compound	symmetry	system	measured	functional	remark	result
orthorhombic Si₂GeSn	Fmm2, No. 42	-	-	DFT-r2SCAN	-	lattice constant a 4.035 Å; lattice constant b 9.731 Å; lattice constant c 10.36 Å
tetragonal Y-Rh-Ag compound Y₃Rh₂Ag	P4/mmm, No. 123	(101) facet, slab thickness = 9.7 Å	-	MVS	-	work function 3.23 eV
tetragonal Mg-Pd compound MgPd₈	I4/mmm, No. 139	-	-	vdW-DF3-opt1	-	density of states within about 0.2 eV of the Fermi level 1.231 states/eV per atom
hexagonal zirconium zinc gallium carbide Zr₄ZnGaC₂	P6̄m2, No. 187	Ta_Zr defect (site 1 of 2), 1 out of 16	-	DFT-PBEsol	-	density of states within about 0.4 eV of the Fermi level 0.552 states/eV per atom
CaIrO3-type MgGeO₃	-	(110) facet, slab thickness = 8.1 Å	-	DFT-HSE06	-	mean distance to the nearest neighbour 1.839 Å; distance between the film's outermost nuclei 7.432 Å; shortest distance between two atoms 1.778 Å
monoclinic gallium vanadium oxide GaVO₄	C2/m, No. 12	-	-	HISS	-	computed band gap 4.53 eV
ZnIn2SnO6	R3	neutral Zn-on-In antisite (site 1 of 2), 40-atom cell	-	DFT-r2SCAN	-	mean outward shift of the defect site's first shell of neighbours -0.045 Å; largest shift of a host atom 0.112 Å
rhombohedral Hg₂Zn₃SeTe₄	R3m, No. 160	-	-	DFT-PBEsol	-	shear modulus (Hill average) 19.10 GPa; Young's modulus (Hill average) 50.62 GPa; elastic constant C11 76.91 GPa; elastic constant C12 34.64 GPa; elastic constant C13 31.08 GPa; elastic constant C33 86.63 GPa
monoclinic Pd₂Bi₂TeSe	P2₁, No. 4	-	-	PET-MAD-S 1.6 (machine-learned potential)	-	transverse speed of sound in a polycrystal 1.692 km/s; elastic Debye temperature 195.3 K
monoclinic La-Zn-Ga compound LaZn₅Ga₇	C2, No. 5	Oᵢ⁰ defect, 26-site supercell	-	r2SCAN+rVV10	-	density of states within about 0.4 eV of the Fermi level 0.336 states/eV per atom
hexagonal Y₂CS	P6₃/mmc, No. 194	(112̄0) facet, slab thickness = 9.2 Å	-	DFT-HSE06	-	surface energy 1.61 J/m²
tetragonal Ta-Ni-Al compound Ta₄NiAl	P4/mcc, No. 124	Sn_Al defect, 1 out of 4	-	rev-vdW-DF2	-	density of states within about 0.4 eV of the Fermi level 0.743 states/eV per atom
monoclinic CdZn₃Se₂Te₂	Cm, No. 8	(010) facet, slab thickness = 4.2 Å	-	HISS	-	ionization potential 6.63 eV
tetragonal Sr₂Zr₂Sb₂OF₂	I4/mmm, No. 139	-	-	HSE12s	-	density of states within about 0.4 eV of the Fermi level 0.237 states/eV per atom
indium aluminum chloride InAlCl₆	-	Se_Cl defect in a sheet, 1 out of 24	-	DFT-r2SCAN	doubtful	ionization potential 7.61 eV
orthorhombic Sc-Ti-Ir compound ScTiIr	Pnma, No. 62	(010) facet, slab thickness = 8.6 Å	-	DFT-HSE06	-	computed band gap 0.00 eV
ScCuSSe	C2/m	-	-	r2SCAN+D3(BJ)	-	mean electron effective mass 0.88 electron masses
AgBC4PN3	R3m	-	-	PET-MAD-S 1.6 (machine-learned potential)	-	formation energy 0.40 eV per atom
cubic Ti-Mn-Cr compound Ti₃Mn₄Cr	Im3̄m, No. 229	-	-	DFT (LDA)	-	density of states within about 0.4 eV of the Fermi level 0.793 states/eV per atom
orthorhombic palladium telluride Pd₅Te	Cmmm, No. 65	(010) facet, slab thickness = 11.5 Å	bulk Pd5Te (phase not stated): band gap 0 eV (a metal, no gap)	DFT-HSE06	-	computed band gap 0.00 eV
monoclinic strontium gallium arsenide Sr₃Ga₂As₄	C2/c, No. 15	Gaᵢ⁰ defect, 36-site supercell	-	MS-B86bl	-	computed widest gap near the Fermi level 0.651 eV; computed gap between filled and empty levels 0.000 eV
MnP-type IrSi	Pnma	(010) surface, 6.5 Å film	IrSi (Pnma): work function 5.08 eV (photoemission in UHV)	vdW-DF3-opt1	-	work function 4.98 eV
trigonal magnesium lead tin selenide MgPb₃Sn₂Se₆	P3m1, No. 156	-	-	DFT-HSE06	-	computed widest gap near the Fermi level 0.304 eV; computed gap between filled and empty levels 0.304 eV
Au4CuGa	Cmmm	(010) surface, 16.3 Å film	-	DFT-PBEsol	-	surface energy 0.96 J/m²
LaH2Cl	R-3m	-	-	PBEsol+D3	-	computed band gap 2.05 eV
orthorhombic manganese aluminum boride Mn₃AlB₄	Pmmm, No. 47	Al_B⁰ defect (3-fold site), 32-site supercell	-	DFT-PBEsol	-	density of states within about 0.4 eV of the Fermi level 0.525 states/eV per atom; spin polarisation near the Fermi level 9.32 %; net spin moment of the cell 7.24 μB; largest spin moment on one atom 1.354 μB
Ba4GaTaO8	Cmmm	Rb substituting for Ba (site 1 of 2), 25% Rb	-	DFT (LDA)	-	net spin moment of the cell 1 μB; largest spin moment on one atom 0.281 μB
magnesium indium nitride Mg₂InN	-	thin (112̄0)-oriented layer, about 8 Å thick, orientation given in the ordered crystal's axes, with thallium in place of the outermost indium	-	DFT-r2SCAN	doubtful	density of states within about 0.2 eV of the Fermi level 0.246 states/eV per atom
monoclinic Rb₂TeN₂	C2/c, No. 15	Si_N defect, 1 out of 12	-	DSH	-	computed gap between filled and empty levels 2.100 eV; net spin moment of the cell 1 μB; largest spin moment on one atom 0.335 μB
monoclinic Sc₁₀SbAs₇Se₂	Pm, No. 6	-	-	r2SCAN+SOC	doubtful: it includes the strain energy of another functional's geometry	energy of mixing from Sc5Sb4Se and Sc5As4Se in the I4/m structure 13.89 meV/atom
trigonal barium iron tin oxide Ba₃Fe₂SnO₉	P3̄m1, No. 164	-	-	DFT-PBEsol	-	shear modulus (Hill average) 91.07 GPa; Young's modulus (Hill average) 228.3 GPa; elastic constant C11 284.7 GPa; elastic constant C12 94.85 GPa; elastic constant C13 83.69 GPa; elastic constant C33 294.3 GPa
Cs2CdNiF6	Fm-3m	neutral Cs vacancy, 30-atom cell	-	r2SCAN+rVV10	not the ground state	net spin moment of the cell 7 μB; largest spin moment on one atom 1.987 μB